crystal, space group, case, theory, remark, result, measured
rock-salt RbBr, Fm-3m, -, DFT (r2SCAN), -, lattice constant a 6.927 Å; density 3.305 g/cm³; mean distance to the nearest neighbour 3.463 Å; shortest distance between two atoms 3.463 Å, "a = 6.85 Å, density 3.35 g/cm³ (face-centred cubic)"
Pd5CdSe, P4/mmm, "Mg on the Cd site, site fraction 1/4", DFT (r2SCAN), doubtful: it includes the strain energy of another functional's geometry, substitution energy -0.84 eV, -
VReSe2S2, -, ultrathin sheet, DFT (PBE), doubtful, ionization potential 5.34 eV, -
ordered Mg0.2Zn0.8O, R3m, "neutral missing O atom (site 1 of 5), 30-atom host supercell", DFT (LDA), -, calculated widest gap near the Fermi level 0.704 eV; calculated gap between filled and empty levels 0.704 eV, "Mg0.2Zn0.8O (wurtzite, P63mc): band gap 3.58 eV (film, 300 K, UV-Vis transmittance and reflectance)"
PtNiSi2, Pmc21, "(010) surface, 11.5 Å film", DFT (r2SCAN), -, work function 4.69 eV, -
alpha-GeSe, Pnma, "ultrathin sheet, number of layers: 2", rev-vdW-DF2, -, mean distance to the nearest neighbour 2.558 Å; height between the outermost atoms 8.144 Å; mean spacing of the layers 5.553 Å, -
InS, P6_3/mmc, "ultrathin sheet, number of layers: 2", r2SCAN+D3(BJ), -, electron affinity 4.52 eV, -
CoNiSi2, Pmc2_1, "(010) surface, 5.7 Å slab", DFT (r2SCAN), doubtful: it includes the strain energy of another functional's geometry, surface energy 3.27 J/m2, -